compound & symmetry & functional & remark & computed E_gap [eV] & measured \\
\hline
shirokshinite (K0.5Na0.5MgSi2O5F) & - & GW (G0W0 from r²SCAN) & - & 9.25 & - \\
double perovskite Sr2CaWO6 & P21/c & HSE & - & 4.65 & band gap = 3.6 eV (powder, diffuse reflectance) \\
cubic TaCr4Al & F-43m & HSE & - & 0.00 & - \\
orthorhombic Ba2Ru3O9(OH) & P212121 & HSE & - & 1.68 & - \\
RbCO2N4 & C2/c & HSE & - & 2.48 & - \\
hexagonal lead sulphide & P63mc & HSE & - & 0.69 & PbS (Fm-3m): band gap = 0.41 eV (direct) \\
Ra2TiTaO6 & I4/mmm & HSE & - & 1.77 & - \\
triclinic Li2PaSnCl8 & P-1 & HSE & - & 3.30 & - \\
monoclinic Pu3NH5 & C2/c & HSE & HSE06 closes the semilocal gap, though in our runs on magnetic salts it nearly always widened so narrow a gap, so its electrons may have settled in another state & 0.00 & - \\
monoclinic Ba2Pd6AuP & C2/m & r²SCAN & - & 0.00 & - \\
hexagonal V2MoB6 & P6/mmm & r²SCAN & - & 0.00 & - \\
monoclinic TmCrCl6 & C2 & HSE & 4f levels left out & 4.03 & - \\
rhombohedral Sr12P6O & R-3 & r²SCAN+rVV10 & - & 0.00 & - \\
MgCoGa3 & Pnma & r²SCAN & - & 0.00 & - \\
tetragonal Ba2CaO2Cl2 & I4/mmm & HSE & - & 4.64 & - \\
orthorhombic YIr5Si2 & Immm & r²SCAN & - & 0.00 & - \\
RaPb2S3 & Immm & HSE & - & 2.15 & - \\
monoclinic Sr2InIO6 & C2/m & HSE & - & 1.92 & - \\
hexagonal LaPdSb & P63/mmc & HSE & - & 0.00 & - \\
Rb3Pd2Br7 & I4/mmm & HSE & - & 1.14 & - \\
monoclinic Yb2OS2 & P21/c & HSE & - & 1.99 & - \\
orthorhombic Ca3Al2As4 & Pnnm & HSE & - & 1.46 & - \\
tetragonal CsRb2TeF & P4/mmm & HSE & - & 2.96 & - \\
orthorhombic Na2FeN2 & Ibam & r²SCAN & - & 0.00 & - \\
monoclinic PtSc6Se5 & C2/m & HSE & - & 0.00 & - \\
tetragonal BaMnCm2S5 & I4/mcm & r²SCAN & - & 1.62 & - \\
orthorhombic HoAgZrS4 & Imma & HSE & 4f levels left out & 1.43 & - \\
rhombohedral Li2DyNpO6 & R-3 & HSE & 4f levels left out & 3.14 & - \\
Nb2AuN & Cmcm & r²SCAN & - & 0.00 & - \\
gallium antimonide & - & GW (G0W0 from r²SCAN) & - & 0.92 & band gap = 0.73 eV (zinc blende, 300 K, direct) \\
orthorhombic Bi2CrO6 & Aea2 & HSE & - & 2.58 & Bi2CrO6 (phase not stated): band gap = 2.05 eV \\
monoclinic C2H3KN4O4 & P21/c & HSE & - & 3.30 & - \\